First-principles data

formula  space group  system  measured  functional  remark  result
CuAuO₂  R3̄m  -  -  PBEsol  -  formation energy from the elements -0.03 eV/atom
InAl₂GaSe₆  -  freestanding sheet, both in-plane lattice constants changed by +3.6%  -  PBE+D3(BJ)  -  computed band gap 0.60 eV
Na6NP  P-6m2  -  -  PBEsol  -  minimum optical phonon frequency ω_min at the Γ point (imaginary modes negative) -39.52 cm-1
Hf₃Ti₄N₇  Immm  -  -  PBE  -  unit cell dimension a 3.108 Å; cell parameter along the b axis 4.386 Å; unit-cell parameter c 21.76 Å; mass per unit volume 9.238 g/cc; average nearest-neighbour interatomic distance 2.159 Å; shortest N–neighbor distance in the first coordination shell 2.127 Å
CdMn2GeO6  P-3m1  -  -  PET-OMat-S (machine-learned potential)  doubtful: it relaxed to a cell whose proportions differ from the given one's by over 8%  Voigt–Reuss–Hill shear modulus 20.12 GPa; Young's modulus E in the Hill approximation 57.56 GPa; C11 141.0 GPa; C12 132.9 GPa; C13 115.6 GPa; C33 249.3 GPa
zincblende indium phosphide  -  -  formation enthalpy = -75 kJ/mol (298 K, thermochemical tables)  optB88-vdW  -  formation energy from the elements -0.22 eV/atom
W₂Re₂S₇Se  Pm  -  -  r2SCAN+D3(BJ)  -  formation energy from the elements -0.66 eV/atom
Zr₂GeSiO₈  P4̄m2  (100)-plane biaxial strain: -1.5%  -  PBEsol  -  volume 24.2 A^3/atom
Sb₂GaP₃  P6̄m2  -  -  MACE-MPA-0 (machine-learned potential)  -  minimum optical phonon frequency ω_min at the Γ point (imaginary modes negative) 50.97 cm-1
body-centered cubic niobium  -  -  -  LDA  -  average v_F 5.859 10⁵ m/s
Ti₃Ta₃C₄N₂  P4mm  -  -  PET-OMat-S (machine-learned potential)  without LO-TO splitting  highest phonon wavenumber at q = 0 (without LO–TO splitting) 677 cm-1
Hf₄Si₃Ge  Cmmm  -  -  LDA  -  formation energy from the elements -0.54 eV/atom
Nb4N3  I4/mmm  on the lattice of W4N3  -  PBEsol  -  average nearest-neighbour interatomic distance 2.110 Å; mean first-shell distance at the Nb site 2.125 Å
spinel zinc indate  -  -  -  MACE-MPA-0 (machine-learned potential)  -  volume 13.2 A^3/atom
Ba₂TiSnO₆  Fm3̄m  P = 6 GPa  -  PBEsol  -  volume 12.9 A^3/atom
HfTa₂Si₃C₆  P3m1  -  -  PET-OMAD-S (machine-learned potential)  -  B_0 193 GPa
Cd₄Se₃Te  P3m1  ε_biax = +2.4% in the (0001) plane, all other strains zero  -  PBE  -  strain energy 9.212 meV per atom; mean in-plane stress σ_∥ (positive = tensile) 2.072 GPa
Ba2Hf7S16  R-3  -  -  HSE06@PBE  -  computed band gap 2.58 eV
SnSi₄C₅  R3m  -  -  PBE  -  unit cell dimension a 3.193 Å; unit-cell parameter c 39.43 Å; mass per unit volume 4.165 g/cc; average nearest-neighbour interatomic distance 1.912 Å
TiNbCuAl5  P4/mmm  -1% biaxial strain in the (001) plane  -  PET-MAD-S 1.6 (machine-learned potential)  -  strain energy 2.648 meV per atom; mean in-plane stress σ_∥ (positive = tensile) -2.836 GPa
Ba₂SiN₂Cl₂  C2/m  -  -  r2SCAN+rVV10  -  volume 25.8 A^3/atom
BaZrPb₂Se₇  Imma  -  -  SevenNet-l3i5 (machine-learned potential)  -  minimum optical phonon frequency ω_min at the Γ point (imaginary modes negative) -77.11 cm-1
CoCu  P-3m1  -  -  PBE  -  near-Fermi-level density of states (DOS, window half-width ≈ 0.4 eV) 0.710 states/eV per atom; spin polarization near the Fermi level -51.33 %; largest atomic spin magnetic moment 1.616 Bohr magnetons; relative energy vs. P63/mmc ordering -79.73 meV per atom
cubic K3Bi  Fm-3m  +2% uniaxial strain along [110]  -  SevenNet-l3i5+D3(BJ) (machine-learned potential)  -  minimum optical phonon frequency ω_min at the Γ point (imaginary modes negative) 61.13 cm-1
Ga₂ScAlO₆  P1  ε_biax = +1.5% in the (100) plane, all other strains zero  -  r2SCAN  -  average electron effective mass 0.36 m₀
Zn₂NCl  P3m1  -  -  AM05  doubtful: the gap is so narrow that the bands may be inverted  reciprocal of the direction-averaged inverse hole effective mass 0.171 m₀
LiMg₆InO₈  P4/mmm  ε_biax = +1.5% in the (110) plane, all other strains zero  -  PBE  -  strain energy 4.453 meV per atom; mean in-plane stress σ_∥ (positive = tensile) 4.960 GPa
Sn₂GeCdO₄  -  freestanding sheet  -  revPBE  doubtful  CBM depth below vacuum 2.89 eV
TiNbRu₄Al₂  P4/mmm  -  -  PBE  -  formation energy from the elements -0.69 eV/atom
Na2Ba3Sr3  R3m  -  -  SevenNet-0 (machine-learned potential)  -  formation energy from the elements 0.01 eV/atom
zincblende cadmium telluride  -  -  volume = 34.01 Å³/atom (diffraction)  LDA  -  volume 33.6 A^3/atom
Li2CdMn3O8  R-3m  -3% biaxial strain in the (11-20) plane  -  PBE  doubtful  strain energy 11.75 meV per atom